DFT results

At the DFT (PBE) level, SnHf2GeO8 (space group Immm) (-1.6% isotropic strain within the (001) plane) shows a theoretical smallest direct gap of 2.154 eV.

According to WC, Ag3TlSe2 (space group C2/m) (-1.6% isotropic strain within the (001) plane) has a theoretical smallest direct gap of 0.428 eV.

According to DFT (PBE), orthorhombic ZnGeN2 (space group Pna21) (-0.5% biaxial strain in the (001) plane) has a theoretical smallest direct gap of 1.662 eV. When unstrained ZnGeN2 (beta-NaFeO2-type orthorhombic, Pna21) is measured, the band gap is 3.4 eV (powder, UV-vis diffuse reflectance).

At the HSEsol level, magnesium tin nitride (space group R3m) (constrained to the MgGeN2 lattice) shows a theoretical smallest direct gap of 1.254 eV. Experiment gives unstrained MgSnN2 (alloy, Fm-3m) a band gap of 2.3 eV.

At the vdW-DF-cx level, Sr2AlTaO6 (space group P4/mmm) (-1% uniaxial strain along [100]) shows a theoretical smallest direct gap of 1.695 eV.

At the hybrid DFT (HSE06) level, Zn4RbAs3 (space group P4/mmm) (+1.6% strain along [110], no Poisson relaxation) shows a theoretical smallest direct gap of 0.592 eV. Measurements on unstrained Zn4RbAs3 (P4/mmm) find a band gap of 0.58 eV (polycrystal, Arrhenius fit of intrinsic resistivity above 595 K).

At the RPBE level, a sheet of Y2Sb4Te9 shows a theoretical smallest direct gap of 1.094 eV.

According to DFT (PBE), wurtzite CdTe (space group P63mc) (+1.5% uniaxial strain along [1-100], other dimensions held) has a theoretical smallest direct gap of 0.755 eV. Experiment gives CdTe (P63mc) a band gap of 1.47 eV (film, UV-Vis absorption).

At the DFT (PBE) level, Zn2SSe (space group Cm) shows a theoretical smallest direct gap of 1.681 eV.

At the mBJ level, Y2OTe2 (space group P-6m2) (-1% uniaxial strain along [0001]) shows a theoretical smallest direct gap of 1.644 eV.

According to hybrid DFT (HSE06), Al3Ga3As5Sb (space group P3m1) (-2% isotropic strain within the (0001) plane) has a theoretical smallest direct gap of 0.754 eV.

According to PBE0, W4S5Se3 (space group P3m1) (-3% isotropic strain within the (0001) plane) has a theoretical smallest direct gap of 2.820 eV.

At the HSEsol level, TiZrSr2O6 (space group Amm2) shows a theoretical smallest direct gap of 4.723 eV.

According to RPBE, Ti2ZrPb3O9 (space group Pm) (+0.8% isotropic strain within the (010) plane) has a theoretical smallest direct gap of 2.394 eV.

At the DFT (PBEsol) level, strontium hafnate (space group Cmcm) (+1% strain along [100], no Poisson relaxation) shows a theoretical smallest direct gap of 3.837 eV. Measurements on SrHfO3 (Pnma) find a band gap of 6.1 eV (film, spectroscopic ellipsometry).

According to HSE06@PBE, Zr2HfO6 (space group I4/mmm) (under 3 GPa pressure) has a theoretical smallest direct gap of 5.530 eV.

At the GW (G₀W₀@PBE) level, Al2InAsSb2 (space group Cm) shows a theoretical smallest direct gap of 1.172 eV.

According to optB88-vdW, hafnium diselenide (space group P6_3/mmc) (remark: doubtful: the gap is so narrow that the bands may be crossed or inverted) has a theoretical smallest direct gap of 0.880 eV. In the lab, HfSe2 (1T, P-3m1) shows a smallest direct gap of 2.02 eV (reflectivity).

At the DFT (PBE) level, AlSc2YN4 (space group R3m) shows a theoretical smallest direct gap of 1.369 eV.

According to HSE06@PBE, GaAlBN3 (space group Cmcm) has a theoretical smallest direct gap of 3.597 eV.

According to DFT (PBEsol), PbHfBa2O6 (space group P4/mmm) (-0.75% isotropic strain within the (001) plane) has a theoretical smallest direct gap of 0.870 eV.

According to DFT (r2SCAN), zinc telluride (-4.5% [110] uniaxial strain) has a theoretical smallest direct gap of 1.600 eV. Measurements on unstrained ZnTe (zinc blende, F-43m) find a band gap of 2.25 eV.

At the DFT (PBEsol) level, SrCaHf2O6 (space group P4/mmm) shows a theoretical smallest direct gap of 3.991 eV.

At the HSE06@PBE level, TaAlCa2O6 (space group I4/m) (-3% strain along [100], no Poisson relaxation) shows a theoretical smallest direct gap of 5.994 eV.